Computed values

When ordered MgTe0.25Se0.5S0.25 in #115 is calculated with r²SCAN+rVV10, the u_rms of Mg along c at 298 K is 0.128 Å, the rms vibrational amplitude of magnesium in a direction perpendicular to c at 298 K is 0.123 Å, the u_rms of Te along c at 298 K is 0.120 Å, the rms vibrational amplitude of tellurium in a direction perpendicular to c at 298 K is 0.124 Å, the u_rms of Se along c at 298 K is 0.119 Å and the rms vibrational amplitude of selenium in a direction perpendicular to c at 298 K is 0.113 Å.
We ran r²SCAN+rVV10 on defect chalcopyrite cadmium gallium telluride and found that its avg. on-site spring constant k of Cd is 78 N/m, its avg. on-site spring constant k of Ga is 126 N/m and its avg. on-site spring constant k of Te is 109 N/m.
When Nb21S8 in #87 (600 K) is calculated with r²SCAN, the median heat-carrier speed in the most thermally conductive direction is 2.2 km/s and the κ-weighted median phonon lifetime for transport along the most conductive direction is 5.0 ps.
We ran r²SCAN+U on manganese metatitanate-I (600 K) and found that its wavenumber below which modes carry 50% of the heat in a polycrystal with 100 nm grains is 96 cm-1 and its wavenumber below which modes carry 90% of the heat in a polycrystal with 100 nm grains is 285 cm-1.
We ran r²SCAN on tetragonal lanthanum orthovanadate in #141 and found that its vibrational Helmholtz free energy at 50 K is 68 meV per atom, its vibrational Helmholtz free energy at 100 K is 66 meV per atom, its vibrational Helmholtz free energy at 200 K is 56 meV per atom, its vibrational Helmholtz free energy at 298 K is 37 meV per atom, its vibrational Helmholtz free energy at 600 K is -54 meV per atom and its vibrational Helmholtz free energy at 1000 K is -230 meV per atom.
We ran r²SCAN+U on Ba4FeO10Ti2 in #64 (600 K) and found that its κph is 1.3 W m-1 K-1, its isotopically pure lattice thermal conductivity is 1.3 W m-1 K-1, its κL at 100 nm grain size is 1.2 W m-1 K-1, its thermal diffusivity of the lattice is 0.48 mm²/s, its isochoric heat capacity per unit volume is 2.67 MJ/(m³ K) and its Cv-weighted anharmonic phonon linewidth as % of frequency is 6.9.
When Al3Cu2 in #164 is calculated with r²SCAN, the electron-phonon resistivity at 300 K is 6.6 micro-ohm cm.
When p-type carriers in cubic spinel cadmium indium oxide is calculated with HSE06 with spin–orbit coupling, the absolute Seebeck coefficient S(T = 600 K) at doping level N = 1e+18 cm⁻³ is 894 μV K⁻¹, the absolute Seebeck coefficient S(T = 600 K) at doping level N = 1e+19 cm⁻³ is 696 μV K⁻¹, the absolute Seebeck coefficient S(T = 600 K) at doping level N = 1e+20 cm⁻³ is 497 μV K⁻¹ and the absolute Seebeck coefficient S(T = 600 K) at doping level N = 1e+21 cm⁻³ is 299 μV K⁻¹.
We ran r²SCAN on CaNb2O3(PO4)2 in C2/c and found that its largest phonon frequency in the Brillouin zone is 1196 cm-1, its highest zone-center longitudinal optical phonon frequency is 1196 cm-1, its centroid of the phonon DOS is 457 cm-1, its θD (from mean phonon frequency) is 877 K, its largest phonon DOS gap is 47 cm-1 and its ZPVE is 85.0 meV per atom.
We ran HSE06 with spin–orbit coupling on electrons in Cu2HgSiSe2S2 in C2 and found that its (S²σ/τ)_max at T = 300 K subject to abs(S) ≥ 100 μV/K is 1.6 ×10¹⁰ W/(m K² s) and its (S²σ/τ)_max at T = 600 K subject to abs(S) ≥ 100 μV/K is 4.6 ×10¹⁰ W/(m K² s).
When Ti2VO4 in Fdd2 is calculated with r²SCAN+U, the E_above_hull is 49 meV per atom and the density is 4.71 g/cm³.
We ran r²SCAN on rubidium bromate in #160 and found that its ωLO,max is 836 cm-1.
When CuF7Sr2 in #15 is calculated with r²SCAN (remark: has imaginary modes; without LO-TO splitting), the highest optical phonon frequency at Γ is 674 cm-1.
We ran r²SCAN on Cu6MoSe8Ti in #111 (300 K) and found that its median mean free path of heat-carrying phonons is 90 nm, its median heat-carrier speed is 1.8 km/s and its median relaxation time of heat-carrying phonons is 40 ps.
When A15 SbV3 in #223 is calculated with r²SCAN, the temperature coefficient of resistance (TCR) at 300 K is 0.39 % per K, the volume resistivity at 77 K is 13 micro-ohm cm, the electrical resistivity ρ at 300 K of a 8 nm wire oriented along the most favourable of the three axes is 160 micro-ohm cm, the current-weighted MFP at 300 K is 3.1 nm, the Drude scattering time τ at 300 K is 12 fs and the electronic thermal conductivity LσT at 300 K (Wiedemann–Franz) is 5.9 W m-1 K-1.
We ran r²SCAN on AlFeRhTi in #216 (remark: without LO-TO splitting) and found that its highest optical phonon frequency at Γ is 340 cm-1.
When BeS4Zn3 in #160 is calculated with r²SCAN, the average volume per atom is 18.3 Å3/atom.
When CrCuO6Sb in #102 (300 K) is calculated with r²SCAN+U, the lattice thermal conductivity along the a axis is 14 W m-1 K-1, the b-direction phonon thermal conductivity kph is 14 W m-1 K-1 and the κL along c is 15 W m-1 K-1.
When CuO6PdTe in #15 (600 K) is calculated with r²SCAN, the median heat-carrier speed in the most thermally conductive direction is 2.5 km/s and the κ-weighted median phonon lifetime for transport along the most conductive direction is 4.6 ps.
We ran HSE06 with spin–orbit coupling on p-type carriers in Ba3O9W2 in #167 and found that its maximum power factor divided by relaxation time at 300 K is 6.4 ×10¹⁰ W/(m K² s), its maximum power factor divided by relaxation time at 600 K is 7.6 ×10¹⁰ W/(m K² s) and its maximum power factor divided by relaxation time at 900 K is 7.2 ×10¹⁰ W/(m K² s).
We ran r²SCAN on ClDyMoO4 in #12 and found that its ion-clamped dielectric constant is 3.51, its lattice contribution to the permittivity ε_latt is 5.50, its index of refraction is 1.87, its birefringence Δn is 0.104, its below-gap reflectance is 0.092 and its electronic polarizability is 13.1 Å³ per formula unit.
When C10H12O14Y2 in #2 is calculated with r²SCAN+rVV10 and r²SCAN, the wavenumber of the most intense infrared band is 3480 cm-1, the intensity of the strongest IR band is 3258 km/mol, the total IR intensity is 21478 km/mol and the ωLO,max is 3505 cm-1.
When InS in P63/mmc is calculated with r²SCAN+rVV10, the formation enthalpy is -0.69 eV per atom. Experimentally, InS (Pnnm) has a formation enthalpy of -0.715 eV/atom.
We ran r²SCAN on As2CaHfO8 in #119 (300 K) and found that its κph is 7.4 W m-1 K-1, its isotopically pure lattice thermal conductivity is 7.5 W m-1 K-1, its κL at 100 nm grain size is 5.0 W m-1 K-1, its thermal diffusivity of the lattice is 3.0 mm²/s, its isochoric heat capacity per unit volume is 2.46 MJ/(m³ K) and its Cv-weighted anharmonic phonon linewidth as % of frequency is 1.7.
We ran r²SCAN on MgCdS2 in P3m1 (remark: signs depend on the cell's orientation) and found that its lattice-mediated part of the Pockels coefficient r22 is 0.79 pm/V, its lattice-mediated part of the Pockels coefficient r13 is -0.33 pm/V, its lattice-mediated part of the Pockels coefficient r33 is -0.30 pm/V and its lattice-mediated part of the Pockels coefficient r51 is -0.23 pm/V.
When FeNi2O6Sb in #146 (300 K) is calculated with r²SCAN+U, the lattice thermal conductivity along the a axis is 14 W m-1 K-1, the b-direction phonon thermal conductivity kph is 14 W m-1 K-1 and the κL along c is 14 W m-1 K-1.
When p-type carriers in Ca5Si3 in #140 is calculated with r²SCAN with spin–orbit coupling (remark: The undoped crystal's own electrons and holes change the coefficient by 10 μV/K or more up to 10²¹ per cm³ at 300 K, up to 10²¹ at 600 K and up to 10²¹ at 900 K, and the second set's often at heavier doping and lower temperature too. Those values, of which some even have their sign reversed, hang on the overlap, and on giving electrons and holes the same relaxation time. r2SCAN can close a real gap. HSE06 gives these bands no gap), the absolute Seebeck coefficient S(T = 600 K) at doping level N = 1e+18 cm⁻³ is -18 μV K⁻¹, the absolute Seebeck coefficient S(T = 600 K) at doping level N = 1e+19 cm⁻³ is -17 μV K⁻¹, the absolute Seebeck coefficient S(T = 600 K) at doping level N = 1e+20 cm⁻³ is -10 μV K⁻¹ and the absolute Seebeck coefficient S(T = 600 K) at doping level N = 1e+21 cm⁻³ is 46 μV K⁻¹.
We ran r²SCAN on Cu3Sb4Y3 in #220 (300 K) and found that its κph is 2.5 W m-1 K-1, its isotopically pure lattice thermal conductivity is 2.5 W m-1 K-1, its κL at 100 nm grain size is 1.9 W m-1 K-1, its thermal diffusivity of the lattice is 1.4 mm²/s, its isochoric heat capacity per unit volume is 1.82 MJ/(m³ K) and its Cv-weighted anharmonic phonon linewidth as % of frequency is 1.0. In experiments on it, the thermal conductivity is 3.8 W/(m K) (300 K, less the electrons' part).
When AmI2 in P21/c (at 300 K) is calculated with r²SCAN+rVV10, the lattice thermal conductivity along the a axis is 0.50 W m-1 K-1, the b-direction phonon thermal conductivity kph is 0.79 W m-1 K-1 and the κL along c is 0.62 W m-1 K-1.
We ran r²SCAN and r²SCAN+rVV10 on AsBaCa2Sb in #99 (remark: signs depend on the cell's orientation) and found that its r51 Pockels coefficient is -6.18 pm/V, its r13 Pockels coefficient is -4.95 pm/V and its r33 Pockels coefficient is 3.11 pm/V.
When Ba4Ir3NbO12 in #166 is calculated with r²SCAN, the single-axis rms displacement u_rms (Ba, 298 K) is 0.084 Å, the single-axis rms displacement u_rms (Ir, 298 K) is 0.054 Å, the single-axis rms displacement u_rms (Nb, 298 K) is 0.056 Å and the single-axis rms displacement u_rms (O, 298 K) is 0.085 Å.
We ran r²SCAN+rVV10 on As2STe2 in #2 (600 K) and found that its κph is 0.50 W m-1 K-1, its isotopically pure lattice thermal conductivity is 0.50 W m-1 K-1, its κL at 100 nm grain size is 0.44 W m-1 K-1, its thermal diffusivity of the lattice is 0.36 mm²/s, its isochoric heat capacity per unit volume is 1.38 MJ/(m³ K) and its Cv-weighted anharmonic phonon linewidth as % of frequency is 5.3.